D022 NbGa3, (1 0 0) facet, 9.4 Å thick film | GGA-PBE | E_vac − E_F: 4.22 eV
W2Cr5 intermetallic (C2/m, no. 12), (1 1 0) facet, 8.0 Å thick film | GGA-PBE (remark: doubtful) | mean density of states in a window of roughly ±0.2 eV centred on E_F: 1.059 states/eV per atom
KBe2BO3F2 (R32, no. 155), V_F[0], 36-atom simulation cell | r2SCAN+rVV10 | M_tot per cell: 1 Bohr magnetons | largest atomic spin magnetic moment: 0.052 Bohr magnetons
TiTaRu2 intermetallic (Fm-3m, no. 225), (1 1 0) facet, 6.6 Å thick film | GGA-PBE (remark: doubtful) | mean density of states in a window of roughly ±0.2 eV centred on E_F: 0.759 states/eV per atom
Ga2AlN3 (gallium aluminum nitride) (P3m1, no. 156), (11-20) facet, 6.3 Å thick film | LDA | IP: 6.10 eV
PtCo3Al4 intermetallic (P4/mmm, no. 123) | SevenNet-l3i5 (machine-learned potential) | second-order elastic constant C44: 82.39 GPa | ω_max(Γ) of the simulation cell: 371.5 cm⁻¹
Ti8C5 (titanium carbide) (R-3m, no. 166), N_C (site 2 of 3), 1/10 substitution | r²SCAN | energy of substitution: -2.08 eV
TaNbO5 (P21/m) | GGA-PBE | computed lowest direct bandgap: 2.888 eV
SnSSe (P21/m, no. 11), ultrathin sheet, 2L | r2SCAN+D3(BJ) | IP: 6.35 eV
AlTaO4 (aluminum tantalum oxide), thin film exposing the (001) face, ~10 Å thick | HSEsol | computed lowest direct bandgap: 4.485 eV
IrPtGeSi (Pmn21, no. 31), (1 0 0) facet, 3.6 Å thick film | PW91 (remark: doubtful: it includes the strain energy of another functional's geometry) | surface energy γ: 1.22 J m-2
GeTe (Ibam, no. 72), ultrathin sheet, layer number N = 1 | rev-vdW-DF2 | CBM depth below vacuum: 4.76 eV [expt.: GeTe (R3m): electron affinity 4.2 eV (2e+20 carriers per cm³, from Al-Al2O3-GeTe junction, tunnelling)]
ordered Sn0.25Si0.75C (P-43m, no. 215) | GGA-PBE | hole conductivity effective mass (directional harmonic mean): 0.605 mₑ | G_H: 146.8 GPa | E_VRH: 348.8 GPa | ω_max(Γ) of the simulation cell: 771.7 cm⁻¹ | ΔE_mix vs. F-43m SiC and F-43m SnC: 97.88 meV per atom | ν (Hill average): 0.188
W2ReMoS7Se (Pm, no. 6) | MACE-MPA-0 (machine-learned potential) (remark: doubtful: it includes the strain energy of another functional's geometry) | ΔE_mix vs. Pm W2Mo2S7Se and Pm W2Re2S7Se: 1.591 meV per atom
W2HfSnS8 (tungsten hafnium tin sulfide) (Pmm2, no. 25) | LDA (remark: doubtful: the cell and its end members may not have kept one structure) | ΔE_mix vs. Pmma WSnS4 and Pmma WHfS4: 21.86 meV per atom
TiGa3O6 (titanium gallium oxide) (R3, no. 146) | GGA-PBEsol | net magnetic moment μ: 0.09 μB per atom
ordered Sc0.6Ga0.4N (C2/m, no. 12), (1 0 0) facet, 18.0 Å thick film | GGA-PBEsol | IP: 4.37 eV
ZrSnS2Se2 (P3m1), Fe substituting for Sn (next to 6 S), 1 in 6 | LDA (remark: doubtful: the moment doesn't fit the electron count, so bands are partly filled on this k-mesh) | M_tot per cell: 1.56 Bohr magnetons | largest atomic spin magnetic moment: 1.428 Bohr magnetons
Ta3Nb3P2N4 (P1, no. 1) | GGA-PBEsol | calculated density: 10.49 g/cm³ | mean nearest-neighbor separation: 2.261 angstrom | length of lattice vector a: 4.287 angstrom | cell length b: 5.779 angstrom | c: 6.808 angstrom | average distance between P and its 6 nearest neighbours: 2.381 angstrom
CdHgZn3S5 (cadmium mercury zinc sulfide) (R3m, no. 160) | GGA-PBE (remark: doubtful: it includes the strain energy of another functional's geometry) | E_form: -0.63 eV atom⁻¹
Pb3Se2Te (Immm, no. 71) | MACE-MPA-0 (machine-learned potential) | volume per atom: 32.0 Å^3/atom
ordered In0.5Ga0.5N (R3m, no. 160), (11-20) facet, 5.1 Å thick film | HSE06@PBE | computed lowest direct bandgap: 1.509 eV [expt.: In0.5Ga0.5N (alloy, wurtzite, P63mc): band gap 1.75 eV (film, 295 K, optical absorption)]
ordered NiS0.5Se0.5 (P4mm, no. 99) | rev-vdW-DF2 | volume per atom: 17.0 Å^3/atom
SnSi3Ge4 (Amm2), Ga substituting for Sn, under -2% of biaxial strain in the (001) plane, 1 in 4 | LDA | energy of substitution: -0.10 eV
ordered Sb2Se1.5Te1.5 (P-1, no. 2), Pb_Sb (site 1 of 2), 1/12 substitution | PET-OMAD-S (machine-learned potential) (remark: doubtful: it includes the strain energy of another functional's geometry) | energy of substitution: -0.48 eV
CoNi3Al4 intermetallic (R-3m, no. 166), Ru_Co, 1/4 substitution | RPBE | mean density of states in a window of roughly ±0.4 eV centred on E_F: 0.508 states/eV per atom
AuFeCr2Te6 (R3), neutral Cr vacancy (7-fold site), 30-atom cell, from the pure elements | rVV10 | ΔE_f: 0.36 eV
trigonal Se, V_Se[0], 27-atom simulation cell, with respect to the elemental phases | PBEsol+D3 (remark: doubtful: it includes the strain energy of another functional's geometry) | ΔE_f: 1.33 eV
VTi3Si4 (vanadium titanium silicide) (Pmmm, no. 47), neutral antisite vanadium on the Si sublattice (site 1 of 2), 32-atom simulation cell | r²SCAN | mean density of states in a window of roughly ±0.4 eV centred on E_F: 0.624 states/eV per atom
LaScBiAlO6 (R3) | AM05 | electron effective mass: 1.09 mₑ
Ca3S2Se (P-6m2, no. 187) | PET-OMat-S (machine-learned potential) | E_form: -2.04 eV atom⁻¹
MoFePtNi (P4mm), (110) surface, 5.7 Å film | GGA-PBE | mean density of states in a window of roughly ±0.2 eV centred on E_F: 1.018 states/eV per atom | spin polarization near E_F: -32.28 % | largest atomic spin magnetic moment: 3.036 Bohr magnetons